First-principles data

[GGA-PBEsol] sulvanite copper niobium sulfide: unit-cell edge length a = 5.426 Å, density ρ = 4.280 g/cm³, nearest-neighbor distance averaged over all atoms = 2.316 Å [lab value: a = 5.501 Å (powder XRD)]
[GGA-PBEsol] hexagonal lanthanum oxide (P-3m1): unit-cell edge length a = 3.905 Å, lattice parameter c = 6.036 Å, density ρ = 6.789 g/cm³, nearest-neighbor distance averaged over all atoms = 2.418 Å, d_min(La–first shell) = 2.348 Å, first-shell La bond distance (max.) = 2.697 Å [lab value: a = 3.938 Å, density 6.51 g/cm³ (hexagonal, X-ray)]
[r²SCAN] rock-salt GeSe (Fm-3m), at 2 GPa: unit-cell edge length a = 5.561 Å, density ρ = 5.854 g/cm³, nearest-neighbor distance averaged over all atoms = 2.781 Å, shortest distance between germanium and a neighbouring atom = 2.781 Å [lab value: GeSe (high-temperature cubic B1, Fm-3m) at ambient pressure: a = 5.73 Å; GeSe (orthorhombic, Pnma) at ambient pressure: density 5.6 g/cm³ (298 K)]
[GGA-PBEsol] C3TaWZr (P-3m1): unit-cell edge length a = 3.165 Å, lattice parameter c = 15.49 Å, density ρ = 12.16 g/cm³, nearest-neighbor distance averaged over all atoms = 2.221 Å, d_min(Ta–first shell) = 2.221 Å, first-shell Ta bond distance (max.) = 2.234 Å
[PBE+U] FeO18Pb2Ta6 (Cm): unit-cell edge length a = 9.889 Å, b lattice parameter = 10.72 Å, lattice parameter c = 7.271 Å, lattice angle β of the conventional cell = 97.10 deg
[GGA-PBE] BSb, sheet: unit-cell edge length a = 3.730 Å, nearest-neighbor distance averaged over all atoms = 2.153 Å, thickness excluding van der Waals radii = 0.000 Å
[GGA-PBE] HfO8Ti3 (P2/m), (001) in-plane biaxial strain of -2.4%: unit-cell edge length a = 4.579 Å, b lattice parameter = 2.975 Å, lattice parameter c = 9.661 Å, density ρ = 5.679 g/cm³, nearest-neighbor distance averaged over all atoms = 1.972 Å, d_min(Ti–first shell) = 1.957 Å
[GGA-PBEsol] CdMg2S4Zn (P4mm), external pressure of 4.5 GPa: unit-cell edge length a = 3.627 Å, lattice parameter c = 10.26 Å, density ρ = 4.363 g/cm³, nearest-neighbor distance averaged over all atoms = 2.515 Å, d_min(Zn–first shell) = 2.469 Å, first-shell Zn bond distance (max.) = 2.565 Å
[GGA-PBE] C3Si2Ti (P3m1): unit-cell edge length a = 3.165 Å, lattice parameter c = 15.73 Å, density ρ = 3.407 g/cm³, nearest-neighbor distance averaged over all atoms = 1.925 Å, d_min(C–first shell) = 1.870 Å, first-shell C bond distance (max.) = 2.094 Å
[r²SCAN] ReSiTa (Ima2), (100) in-plane biaxial strain of +0.5%: unit-cell edge length a = 6.946 Å, b lattice parameter = 11.57 Å, lattice parameter c = 6.707 Å, density ρ = 14.61 g/cm³, nearest-neighbor distance averaged over all atoms = 2.529 Å, d_min(Re–first shell) = 2.419 Å [lab value: ReSiTa (orthorhombic TiFeSi-type, Ima2): a = 7.002, b = 11.614, c = 6.605 Å (diffraction, on the paper's own axes)]
[GGA-PBEsol] layered perovskite MoO4Sr2 (I4/mmm), (001) in-plane biaxial strain of -1.5%: unit-cell edge length a = 3.821 Å, lattice parameter c = 12.97 Å, density ρ = 5.878 g/cm³, nearest-neighbor distance averaged over all atoms = 2.116 Å, d_min(Mo–first shell) = 1.910 Å, first-shell Mo bond distance (max.) = 2.117 Å [lab value: unstrained MoO4Sr2 (K2NiF4 type, tetragonal, I4/mmm): a = 3.917, c = 12.859 Å (powder X-ray diffraction)]
[PBE+U] LiVPO5 (Aem2): unit-cell edge length a = 4.521 Å, b lattice parameter = 8.863 Å, lattice parameter c = 9.137 Å
[PBE+D3(BJ)] AsClTi (P3m1): unit-cell edge length a = 3.456 Å, lattice parameter c = 5.915 Å, density ρ = 4.294 g/cm³, nearest-neighbor distance averaged over all atoms = 2.500 Å, d_min(As–first shell) = 2.475 Å, first-shell As bond distance (max.) = 2.475 Å
[r²SCAN] C3GeSi3Sn (Cm), (100) in-plane biaxial strain of +0.5%: unit-cell edge length a = 11.06 Å, b lattice parameter = 3.381 Å, lattice parameter c = 6.050 Å, density ρ = 4.638 g/cm³, nearest-neighbor distance averaged over all atoms = 1.986 Å, d_min(Ge–first shell) = 2.277 Å
[GGA-PBEsol] BaSrAu10 (P6/mmm), -0.8% uniaxial strain along [0001] (remark: doubtful: the k-mesh, or the interpolation on it, may be too coarse): unit-cell edge length a = 5.652 Å, lattice parameter c = 9.100 Å, nearest-neighbor distance averaged over all atoms = 2.872 Å, d_min(Au–first shell) = 2.790 Å, first-shell Au bond distance (max.) = 2.826 Å
[GGA-PBEsol] VFe (Pm-3m): unit-cell edge length a = 2.838 Å, density ρ = 7.755 g/cm³, nearest-neighbor distance averaged over all atoms = 2.458 Å, d_min(Fe–first shell) = 2.458 Å, first-shell Fe bond distance (max.) = 2.458 Å [lab value: a = 2.91 Å (295 K, experimental value quoted from the Pearson database)]